DFT results

LaTi2Al4 (space group I4/mmm, No. 139); TPSS; formation energy from the elements -0.4 eV atom⁻¹
TaV5Pd4 (space group Cmmm, No. 65); rev-vdW-DF2 (remark: doubtful: it includes the strain energy of another functional's geometry); formation energy from the elements -0.2 eV atom⁻¹
ordered Cu2CdSi0.5Ge0.5S4 (space group Pm, No. 6); r2SCAN+rVV10; formation energy from the elements -0.6 eV atom⁻¹
BiSbS2Te (space group P2/m, No. 10); vdW-DF2; formation energy from the elements -0.3 eV atom⁻¹
ordered Na0.5Li0.5Se (space group P-6m2, No. 187); TPSS; formation energy from the elements -0.9 eV atom⁻¹
Zr3Bi2 (space group R-3m, No. 166); DFT-HSE06; formation energy from the elements -0.3 eV atom⁻¹
TaCu2Al (space group Fm-3m, No. 225); DFT-r2SCAN; formation energy from the elements 0.0 eV atom⁻¹
ordered CuHgGaTe0.5S2.5 (space group P1, No. 1); r2SCAN+D3(BJ)+SOC; formation energy from the elements -0.5 eV atom⁻¹
Mg2CuInSe4 (space group Cm, No. 8); DFT-HSE06; formation energy from the elements -1.0 eV atom⁻¹
MgAsTe (space group Pmn21, No. 31); DFT-PBEsol; formation energy from the elements -0.3 eV atom⁻¹
Mg2Ni (space group I4/mcm, No. 140); DFT-HSE06 (remark: doubtful: it includes the strain energy of another functional's geometry); formation energy from the elements -0.2 eV atom⁻¹; vs observed: Mg2Ni (P6222): formation enthalpy -39.57 kJ/mol (calorimetry)
Pd2InGa (space group P4/mmm); DFT-r2SCAN; formation energy from the elements -0.6 eV atom⁻¹
C3Ge2Si (space group Imm2, No. 44); DFT-PBEsol; formation energy from the elements 0.5 eV atom⁻¹
SnPbSi (space group P-3m1, No. 164); DFT-HSE06; formation energy from the elements 0.4 eV atom⁻¹
TiPtCuIn (space group F-43m, No. 216); AM05; formation energy from the elements -0.5 eV atom⁻¹
BaAgO2 (space group Cmmm, No. 65); DFT-r2SCAN; formation energy from the elements -1.5 eV atom⁻¹